Calculated properties

triclinic KVOBr<sub>3</sub>Cl [P1, no. 1]
functional: r2SCAN meta-GGA
remark: without LO-TO splitting
top zone-centre optical mode: 1013 cm⁻¹

tetragonal Ti<sub>3</sub>Nb<sub>2</sub>Au [P4/mmm, no. 123]
functional: PET-MAD-S 1.6 (machine-learned potential)
remark: without LO-TO splitting
top zone-centre optical mode: 268 cm⁻¹

tetragonal Ga<sub>2</sub>AsSb [P-4m2, no. 115], ε<sub>biax</sub> = +2.25% in the (001) plane
functional: GGA-PBEsol
remark: without LO-TO splitting
top zone-centre optical mode: 240 cm⁻¹

rhombohedral Hf<sub>2</sub>Si<sub>3</sub>C<sub>4</sub>Ge [R3m, no. 160], pressure: 6 GPa
functional: PET-OMat-S (machine-learned potential)
remark: without LO-TO splitting
top zone-centre optical mode: 817 cm⁻¹

cubic Cu<sub>3</sub>N [Pm-3m, no. 221]
functional: DFT-LDA
remark: without LO-TO splitting
top zone-centre optical mode: 710 cm⁻¹
experimental value: Cu3N (cubic anti-ReO3, Pm-3m): highest zone-centre phonon = 629.1 cm⁻¹ (film, FTIR reflectivity and transmissivity)

monoclinic HgZn<sub>4</sub>SeTe<sub>4</sub> [Cm, no. 8]
functional: r2SCAN meta-GGA
remark: without LO-TO splitting
top zone-centre optical mode: 205 cm⁻¹

FeB-type LaCu
functional: GGA-PBEsol
remark: without LO-TO splitting
top zone-centre optical mode: 162 cm⁻¹

hexagonal Sc<sub>5</sub>C<sub>3</sub>N [P6<sub>3</sub>mc, no. 186]
functional: PET-MAD-S 1.6 (machine-learned potential)
remark: without LO-TO splitting
top zone-centre optical mode: 620 cm⁻¹